{"formula": "SnSi2", "sg": "P6/mmm", "xc": "DFT (PBEsol)", "remark": "doubtful: it relaxed to a cell whose proportions differ from the given one's by over 8%", "ΔE_f [eV per atom]": 0.35}
{"formula": "ordered MoS1.5Te0.5", "case": "2D form, -1.5% biaxial strain in its plane", "xc": "DFT (PBE)", "electron affinity χ [eV]": 3.79}
{"formula": "tetragonal InBAs2", "sg": "P-4m2", "case": "+3% biaxial strain in the (001) plane", "xc": "PBEsol+D3(BJ)", "D(E) averaged from about 0.2 eV below to about 0.2 eV above E_F [states/eV per atom]": 0.038, "elastic strain energy [meV atom⁻¹]": 13.54, "half-trace of the in-plane stress tensor (compression negative) [GPa]": 3.689}
{"formula": "MgPbO2", "sg": "P4/nmm", "xc": "rev-vdW-DF2", "ΔE_f [eV per atom]": -1.87}
{"formula": "TaNbIr2", "sg": "P4/mmm", "case": "+1.6% biaxial strain in the (001) plane", "xc": "DFT (PBEsol)", "D(E) averaged from about 0.2 eV below to about 0.2 eV above E_F [states/eV per atom]": 0.796, "elastic strain energy [meV atom⁻¹]": 11.03, "half-trace of the in-plane stress tensor (compression negative) [GPa]": 7.103}
{"formula": "trigonal Zn3CdS3Se", "sg": "P3m1", "case": "+4.5% biaxial strain in the (0001) plane", "xc": "PET-OMat-S (machine-learned potential)", "lowest zone-centre optic mode frequency (negative when imaginary) [cm-1]": 42.04}
{"formula": "orthorhombic NiFe5", "sg": "Cmmm", "case": "-0.75% biaxial strain in the (001) plane", "xc": "DFT (PBE)", "magnetic moment per atom [μB per atom]": 2.28}
{"formula": "orthorhombic ordered Zr0.5Ti0.5O2", "sg": "Cmmm", "case": "-0.75% uniaxial strain along [001]", "measured": "unstrained Zr0.5Ti0.5O2 (alloy, Pbcn): band gap 3.65 eV (diffuse reflectance at room temperature)", "xc": "HSE06 hybrid DFT", "calculated E_gap [eV]": 3.59}
{"formula": "YSc4InN6", "sg": "C2/m", "xc": "SevenNet-0 (machine-learned potential)", "G_VRH [GPa]": 94.07, "aggregate Young's modulus Y (VRH) [GPa]": 242.1, "ν_H": 0.287, "polycrystalline P-wave velocity [km/s]": 7.731, "isotropic aggregate V_S [km/s]": 4.227, "Debye temperature Θ_D from the average sound velocity [K]": 608.1}
{"formula": "Ba3SnTi2O9", "sg": "Cmm2", "xc": "PBE0", "calculated minimum direct energy gap [eV]": 4.794}
{"formula": "hexagonal zirconium trichloride", "sg": "P63/mcm", "case": "-2.4% biaxial strain in the (10-10) plane", "measured": "unstrained ZrCl3 (C2/m): volume 40.84 Å³/atom (diffraction)", "xc": "PBE+D3(BJ)", "average volume per atom [A^3/atom]": 24.9}
{"formula": "Hf2ZrSe6", "sg": "P-3m1", "case": "+1.6% biaxial strain in the (0001) plane, other dimensions held", "xc": "PBE+D3(BJ)", "remark": "without LO-TO splitting", "top zone-centre optical mode [cm-1]": 252}
{"formula": "orthorhombic Zr2LaKO6", "sg": "Pmm2", "xc": "r2SCAN meta-GGA", "remark": "doubtful", "m_e* [m0]": 0.71}
{"formula": "hexagonal tungsten trioxide", "sg": "P6/mmm", "measured": "WO3 (monoclinic, P21/c): formation enthalpy -842.7 kJ/mol (298 K)", "xc": "DFT-LDA", "ΔE_f [eV per atom]": -2.51}
{"formula": "hexagonal SnCuPd2", "sg": "P-6m2", "xc": "DFT (PBE)", "D(E) averaged from about 0.2 eV below to about 0.2 eV above E_F [states/eV per atom]": 0.393, "average Fermi velocity [10⁵ m/s]": 6.473}
{"formula": "rhombohedral Mg2AsBr", "sg": "R3m", "xc": "DFT (PBE)", "elastic modulus C33 [GPa]": 17.82, "elastic modulus C44 [GPa]": 6.58, "ν_H": 0.306, "polycrystalline P-wave velocity [km/s]": 3.441, "isotropic aggregate V_S [km/s]": 1.818, "Debye temperature Θ_D from the average sound velocity [K]": 194.9}
{"formula": "rhombohedral ordered Sn0.25Ge0.125Si0.625", "sg": "R3m", "xc": "PET-OMat-S (machine-learned potential)", "average volume per atom [A^3/atom]": 24.4}
{"formula": "Pb2TiTaO6", "sg": "P4/mmm", "case": "-0.5% uniaxial strain along [100]", "xc": "DFT (PBEsol)", "average volume per atom [A^3/atom]": 12.7}
{"formula": "HfTi3O8", "sg": "Cm", "case": "+2.4% biaxial strain in the (010) plane", "xc": "r2SCAN+rVV10", "remark": "doubtful", "m_e* [m0]": 2.53}
{"formula": "monoclinic B2Al2N3P", "sg": "Pm", "xc": "WC", "calculated E_gap [eV]": 1.16}
{"formula": "trigonal ordered W0.75Mo0.25B2", "sg": "P3m1", "xc": "DFT (PBEsol)", "remark": "doubtful: it includes the strain energy of another functional's geometry", "ΔE_f [eV per atom]": -0.41}
{"formula": "orthorhombic GaBiS2Te", "sg": "Imm2", "xc": "r2SCAN meta-GGA", "m_e* [m0]": 0.78}
{"formula": "β-bismuth monoiodide", "measured": "electron mass 0.15 m_e (2.6e+18 carriers per cm³, in the basal plane, Shubnikov-de Haas cyclotron mass)", "xc": "r2SCAN+D4", "m_e* [m0]": 0.21}
{"formula": "CaZnPI", "sg": "R3m", "xc": "PET-MAD-S 1.6+D3(BJ) (machine-learned potential)", "remark": "doubtful: it relaxed to a cell whose proportions differ from the given one's by over 8%", "ΔE_f [eV per atom]": -1.17}